Experimentally, Mg(ClO4)2 (P21/c) has a formation enthalpy of -134.49 kcal/mol, or -0.53019 eV/atom (solution calorimetry). Experimentally, Mg(ClO4)2 (P21/c) has a volume of 12.82 Å³/atom (296 K, diffraction).
Q: What does GGA-PBE give for tetragonal Mg(ClO4)2 (I-4m2, #119) (compare: mixture)?
A: The equilibrium volume V_0 (GGA-PBE) is 12.71 Å³ per atom and the energy of formation calculated with the PBE functional is -0.331 eV/atom.

Task: estimate the GGA-PBE result for cubic LiBaF3 (Pm-3m, #221) (compare: mixture).
Answer: equilibrium volume V_0 (GGA-PBE) 13.14 Å³ per atom and energy of formation calculated with the PBE functional -3.487 eV/atom

Q: What does GGA-PBE give for Li2AgF6 (P42/mnm) (compare: mixture)?
A: The equilibrium volume V_0 (GGA-PBE) is 11.99 Å³ per atom, the energy of formation calculated with the PBE functional is -1.807 eV/atom and the PBE maximum on-site magnetic moment is 0.32 μB.

Task: estimate the GGA-PBE result for tetragonal Ta4MoC5 (I4/m, #87) (compare: mixture).
Answer: equilibrium volume V_0 (GGA-PBE) 11.07 Å³ per atom and energy of formation calculated with the PBE functional -0.444 eV/atom

Q: What does GGA-PBE give for monoclinic Ra(N3)2 (C2/c, #15) (compare: mixture)?
A: The equilibrium volume V_0 (GGA-PBE) is 19.93 Å³ per atom and the energy of formation calculated with the PBE functional is -0.106 eV/atom.

In the lab, Na2S (Fm-3m) shows a volume of 23.39 Å³/atom (diffraction). In the lab, Na2S (cubic, Fm-3m) shows a formation enthalpy of -372 kJ/mol (298 K).
Task: estimate the GGA-PBE result for hexagonal Na2S (P-62m, #189) (compare: structure).
Answer: equilibrium volume V_0 (GGA-PBE) 21.54 Å³ per atom and energy of formation calculated with the PBE functional -1.038 eV/atom

Q: What does GGA-PBE give for rhombohedral MgZnTi2O6 (R3, #146) (compare: mixture)?
A: The equilibrium volume V_0 (GGA-PBE) is 10.58 Å³ per atom and the energy of formation calculated with the PBE functional is -2.665 eV/atom.

Q: What does GGA-PBE give for hexagonal YTaN2 (P63/mmc, #194) (compare: mixture)?
A: The equilibrium volume V_0 (GGA-PBE) is 12.18 Å³ per atom and the energy of formation calculated with the PBE functional is -1.430 eV/atom.